formula  symmetry  system  method  bulk modulus [GPa]  experiment
V3Cr2Al2C3  R-3m  -  r²SCAN  164  -
Na2CO3  P-1  -  PBE  36  Na2CO3 (C2/m): bulk modulus 41 GPa (single crystal, 295 K, single-crystal X-ray diffraction in a diamond anvil cell)
Ti2CO  P6_3/mmc  -  r²SCAN  241  -
VMnB8  P2_12_12  -  PBE  257  -
HoAuGe  P6_3mc  -  PBE  94  -
LuIr3B2  P6/mmm  treated as non-magnetic  r²SCAN  271  -
ZrRe2Si6  I4/mmm  -  r²SCAN  200  -
A15 Mo3Os  -  -  r²SCAN  306  -
Sc2Bi  I4/mmm  -  r²SCAN  65  -
VOsP  Pnma  -  r²SCAN  234  -
Cs2SiTeO6  P-31c  -  r2SCAN+rVV10  35  -
MoCrB4  P6/mmm  -  r²SCAN  267  -